First-principles data

## rutile-type silicon dioxide
r²SCAN results
volume: 7.8 Å^3/atom
lab value: volume 7.75 Å³/atom (diffraction)

## half-Heusler zirconium nickel tin
r²SCAN results
volume: 19.1 Å^3/atom
lab value: volume 18.91 Å³/atom (diffraction)

## HfOsPt2 [P-3m1]
r²SCAN results
volume: 15.8 Å^3/atom

## Na3VOS3 [R3m]
r²SCAN results
volume: 19.9 Å^3/atom
lab value: Na3VOS3 (Cmc21): volume 21.35 Å³/atom (diffraction)

## CaNiSi [Pnma]
r²SCAN results
volume: 19.1 Å^3/atom

## SrSnAs2O6 [R-3]
r²SCAN results
volume: 14.4 Å^3/atom

## Cs5ScTh(AsO4)4 [P3m1]
r²SCAN results
volume: 20.5 Å^3/atom

## BaTm2O4 [Pnma]
r²SCAN results
volume: 14.9 Å^3/atom

## Mg2InNbO6 [R3]
r²SCAN results
volume: 11.2 Å^3/atom

## α-gallium germanium telluride
r²SCAN+rVV10 results
volume: 27.7 Å^3/atom

## Th3RhIr2Sn3 [P-62m]
r²SCAN results
volume: 22.7 Å^3/atom

## FeAsO4 (ferric arsenate) [P-1]
r²SCAN+U results
volume: 13.7 Å^3/atom
lab value: FeAsO4 (P21/c): volume 12.36 Å³/atom (diffraction)

## CsMgInF6 [Imma]
r²SCAN results
volume: 16.8 Å^3/atom

## InBr (indium(I) bromide) [Cmcm]
r²SCAN+rVV10 results
volume: 31.1 Å^3/atom
lab value: volume 32.67 Å³/atom (diffraction)

## FeCoP4 [P2/m]
r²SCAN results
volume: 12.8 Å^3/atom

## ScAu2 [I4/mmm]
r²SCAN+rVV10 results
volume: 18.1 Å^3/atom

## TmTa3S6 [R32]
r²SCAN results
volume: 19.6 Å^3/atom

## Zn2GaSe3Br [Pm]
r²SCAN+rVV10 results
volume: 24.4 Å^3/atom

## full-Heusler Ni2MnGe
GGA-PBE results
volume: 12.2 Å^3/atom

## LiGdOSe [P4/nmm]
r²SCAN results
volume: 17.3 Å^3/atom

## PdPbGe7As [P3m1]
r²SCAN+rVV10 results
volume: 22.8 Å^3/atom

## C40 tantalum disilicide
GGA-PBE results
volume: 14.7 Å^3/atom
lab value: volume 14.47 Å³/atom (diffraction)

## AgS2 [Pnnm]
r²SCAN results
volume: 20.1 Å^3/atom

## Li2ZnS2 [R3m]
r²SCAN results
volume: 17.5 Å^3/atom

## Ni7B2 [C2/c]
r²SCAN results
volume: 9.3 Å^3/atom

## Ba2AlGe [Pmmn]
r²SCAN+rVV10 results
volume: 34.6 Å^3/atom

## LaSiTe [P21/m], no spin
r²SCAN results
volume: 27.3 Å^3/atom

## rock salt yttrium monoselenide
r²SCAN+rVV10 results
volume: 23.6 Å^3/atom
lab value: volume 23.19 Å³/atom (diffraction)

## LaMgSi [P63/mmc]
r²SCAN results
volume: 25.2 Å^3/atom

## TlCuSc2Se4 [R3m]
r²SCAN results
volume: 23.7 Å^3/atom

## ScAg4 [I4/m]
r²SCAN+rVV10 results
volume: 17.4 Å^3/atom
lab value: volume 17.58 Å³/atom (diffraction)

## BeGa2O4 [P21/m]
r²SCAN results
volume: 11.2 Å^3/atom